Simulation summary

DFT-r2SCAN run on AgKO (I4/mmm) finished: a-axis lattice constant = 9.843 Å, c = 5.450 Å, density = 4.100 g/cm³, mean nearest-neighbour distance = 2.261 Å, shortest Ag–neighbor distance in the first coordination shell = 2.052 Å, largest Ag–ligand distance in the first coordination shell = 2.052 Å; vs experiment: a = 9.925, c = 5.458 Å (diffraction); AgKO (tetragonal, I-4): density = 4.01 g/cm³ (directly measured density)
DFT-PBEsol run on tricadmium silicate (P4/nmm) finished: a-axis lattice constant = 6.817 Å, c = 5.020 Å, density = 6.340 g/cm³, mean nearest-neighbour distance = 1.902 Å, shortest Cd–neighbor distance in the first coordination shell = 2.140 Å, largest Cd–ligand distance in the first coordination shell = 2.467 Å; vs experiment: a = 6.835, c = 4.954 Å
DFT-PBEsol run on Al2CuAg (P-6m2) finished: a-axis lattice constant = 2.850 Å, c = 8.389 Å, density = 6.344 g/cm³, mean nearest-neighbour distance = 2.610 Å, shortest Ag–neighbor distance in the first coordination shell = 2.782 Å, largest Ag–ligand distance in the first coordination shell = 2.850 Å
DFT-PBE run on NiIrSi2 (Pmc21) finished: a-axis lattice constant = 3.307 Å, cell length b = 5.974 Å, c = 5.427 Å, density = 9.511 g/cm³, mean nearest-neighbour distance = 2.346 Å
DFT-PBEsol run on MnBi (P63/mmc), at 3 GPa finished: a-axis lattice constant = 4.160 Å, c = 5.542 Å, density = 10.55 g/cm³, mean nearest-neighbour distance = 2.772 Å, shortest Bi–neighbor distance in the first coordination shell = 2.773 Å, largest Bi–ligand distance in the first coordination shell = 2.773 Å; vs experiment: MnBi (hP4, P63/mmc) at ambient pressure: a = 4.29 Å; MnBi (NiAs type, P63/mmc) at ambient pressure: density = 9.04 g/cm³
DFT-PBEsol run on NbVO4 (Cmmm), ferromagnetic order finished: a-axis lattice constant = 6.569 Å, cell length b = 6.663 Å, c = 2.949 Å, density = 5.347 g/cm³, mean nearest-neighbour distance = 1.969 Å
DFT-PBEsol run on Ni3Pd2RuSi3 (Amm2), -1.5% (001) biaxial strain finished: a-axis lattice constant = 3.561 Å, cell length b = 9.862 Å, c = 6.192 Å, density = 8.769 g/cm³, mean nearest-neighbour distance = 2.313 Å, shortest Si–neighbor distance in the first coordination shell = 2.246 Å
rev-vdW-DF2 run on WMo3Se2Te6 (Cm) finished: a-axis lattice constant = 28.41 Å, cell length b = 3.477 Å, c = 6.016 Å, density = 7.954 g/cm³, mean nearest-neighbour distance = 2.639 Å, β (conventional cell) = 101.4 degrees
DFT-r2SCAN run on Hf4N3 (I4/mmm), +1% biaxial strain in the (001) plane finished: a-axis lattice constant = 4.561 Å, c = 9.026 Å, density = 13.37 g/cm³, mean nearest-neighbour distance = 2.220 Å, shortest Hf–neighbor distance in the first coordination shell = 2.171 Å, largest Hf–ligand distance in the first coordination shell = 2.282 Å
DFT-PBEsol run on rock-salt SnTe (Fm-3m) finished: a-axis lattice constant = 6.288 Å, density = 6.579 g/cm³, mean nearest-neighbour distance = 3.144 Å; vs experiment: a = 6.328 Å, density = 6.445 g/cm³ (β, cubic)
DFT-PBE run on NiAs-type manganese selenide, +2% (0001) biaxial strain finished: a-axis lattice constant = 3.860 Å, c = 6.069 Å, density = 5.678 g/cm³, mean nearest-neighbour distance = 2.696 Å, shortest Mn–neighbor distance in the first coordination shell = 2.696 Å, largest Mn–ligand distance in the first coordination shell = 2.696 Å; vs experiment: unstrained MnSe (Fm-3m): density = 5.59 g/cm³; unstrained MnSe (NiAs type, P63/mmc): a = 3.87, c = 6.3 Å (powder, 4.2 K, neutron diffraction)
PBE+D3(BJ) run on TaPBr (P-3m1) finished: a-axis lattice constant = 3.266 Å, c = 24.62 Å, density = 8.520 g/cm³, mean nearest-neighbour distance = 2.570 Å
DFT-r2SCAN run on NaAuTe4 (P2/c), pressure: 2 GPa finished: a-axis lattice constant = 9.230 Å, cell length b = 4.528 Å, c = 10.11 Å, density = 6.633 g/cm³, mean nearest-neighbour distance = 2.732 Å, shortest Te–neighbor distance in the first coordination shell = 2.658 Å
DFT-PBEsol run on In3ScB3 (R3m), +1.5% (0001) biaxial strain finished: a-axis lattice constant = 8.760 Å, c = 6.532 Å, density = 4.841 g/cm³, mean nearest-neighbour distance = 2.031 Å, shortest In–neighbor distance in the first coordination shell = 2.253 Å, largest In–ligand distance in the first coordination shell = 2.450 Å
DFT-PBE run on NiPdPt2Si4 (Pm) finished: a-axis lattice constant = 5.505 Å, cell length b = 3.547 Å, c = 5.956 Å, density = 9.534 g/cm³, mean nearest-neighbour distance = 2.394 Å, β (conventional cell) = 90.25 degrees
DFT-PBE run on V2STe2 (P3m1), -2.4% (0001) biaxial strain finished: a-axis lattice constant = 3.726 Å, c = 8.910 Å, density = 6.032 g/cm³, mean nearest-neighbour distance = 2.485 Å, shortest V–neighbor distance in the first coordination shell = 2.151 Å, largest V–ligand distance in the first coordination shell = 2.708 Å
DFT-PBEsol run on SnLiSr (P63/mmc), +0.5% (0001) biaxial strain finished: a-axis lattice constant = 5.089 Å, c = 14.77 Å, density = 4.278 g/cm³, mean nearest-neighbour distance = 3.101 Å, shortest Li–neighbor distance in the first coordination shell = 2.948 Å, largest Li–ligand distance in the first coordination shell = 2.948 Å
DFT-PBE run on HfZrO4 (P21/m), -0.5% biaxial strain in the (010) plane finished: a-axis lattice constant = 5.228 Å, cell length b = 3.621 Å, c = 7.173 Å, density = 8.162 g/cm³, mean nearest-neighbour distance = 2.068 Å, shortest Hf–neighbor distance in the first coordination shell = 2.060 Å
DFT-r2SCAN run on Nb2HfPb3O9 (Cmmm) finished: a-axis lattice constant = 5.778 Å, cell length b = 17.28 Å, c = 4.078 Å, density = 9.213 g/cm³, mean nearest-neighbour distance = 2.194 Å, shortest Nb–neighbor distance in the first coordination shell = 2.007 Å
DFT-PBE run on HfPbO2S (P4/mmm), pressure: 6 GPa finished: a-axis lattice constant = 4.082 Å, c = 5.065 Å, density = 8.852 g/cm³, mean nearest-neighbour distance = 2.308 Å, shortest Hf–neighbor distance in the first coordination shell = 2.041 Å, largest Hf–ligand distance in the first coordination shell = 2.041 Å
DFT-PBEsol run on La4O3S3 (P2/m), at 4.5 GPa finished: a-axis lattice constant = 6.454 Å, cell length b = 3.863 Å, c = 8.069 Å, density = 5.818 g/cm³, mean nearest-neighbour distance = 2.509 Å, shortest S–neighbor distance in the first coordination shell = 2.668 Å
DFT-PBE run on Gd2CuO4 (I4/mmm) finished: a-axis lattice constant = 3.912 Å, c = 11.97 Å, density = 8.012 g/cm³, mean nearest-neighbour distance = 2.146 Å, shortest Cu–neighbor distance in the first coordination shell = 1.956 Å, largest Cu–ligand distance in the first coordination shell = 1.956 Å; vs experiment: a = 3.892, c = 11.878 Å (295 K, X-ray diffraction)
DFT-PBEsol run on In4P3As (Amm2) finished: a-axis lattice constant = 4.196 Å, cell length b = 8.390 Å, c = 11.85 Å, density = 4.992 g/cm³, mean nearest-neighbour distance = 2.556 Å, shortest As–neighbor distance in the first coordination shell = 2.603 Å
PBE+U run on VYBa2O6 (Fm-3m) finished: a-axis lattice constant = 8.325 Å